DFT results

Formula & Space group & experimental value & Theory & Remark & Calculated energy gap [eV] \\
\hline
RuBeGe & I4mm & - & r²SCAN & - & 0.00 \\
B4TmW & Pbam, orthorhombic & - & HSE & 4f levels left out & 0.43 \\
AsGaGe8 & R3m, rhombohedral & - & HSE & - & 0.72 \\
AgPt2Sn3Th2Tm & Imm2, orthorhombic & - & HSE & 4f levels left out & 0.53 \\
Ca2Ge4Mg3Pb2S16Tl2 & I-42d, tetragonal & - & HSE & - & 3.21 \\
Mg31O32Zn & Pm-3m, cubic & - & DD-r2SCANH with spin-orbit coupling & - & 8.37 \\
CaN3SrTa & Cc, monoclinic & - & r2SCANh & - & 3.67 \\
LiGa2Al3O8 & P4332 & - & HSE & - & 5.92 \\
Cs3Sb2Tl & C2/m, monoclinic & - & r²SCAN & - & 0.84 \\
monoclinic O2Zr & P2_1/c, monoclinic & band gap = 5.5 eV & r²SCAN & - & 4.16 \\
AsIn2PSr & P-3m1, trigonal & - & HSE & - & 0.65 \\
InO3Sc & R-3, rhombohedral & - & HSE & - & 4.88 \\